Calculated properties

compound & symmetry & theory & formation energy from the elements [eV/atom] & expt. \\
\hline
potassium disilicate & No. 9 & rev-vdW-DF2 & -2.6 & formation enthalpy = -2508.7 kJ/mol (monoclinic, 298 K) \\
Ce$_{6}$Si$_{4}$S$_{17}$ & No. 2 & GGA-PBE & -1.4 & - \\
CsCu2I3 & Cmcm & DFT-LDA & -0.6 & - \\
Na2ZnGe2Se6 & I4/mcm & GGA-PBE & -0.6 & - \\
CdEuGeSe$_{4}$ & No. 40 & rVV10 & -0.8 & - \\
CeOs4P12 & Im-3 & vdW-DF-cx & -0.7 & - \\
BaFe12O19 & P63/mmc & revPBE & -1.3 & - \\
C14 HfMn2 & P63/mmc & PBE+D3 & -0.3 & formation enthalpy = -60.9 kJ/mol (powder, high-temperature direct synthesis calorimetry) \\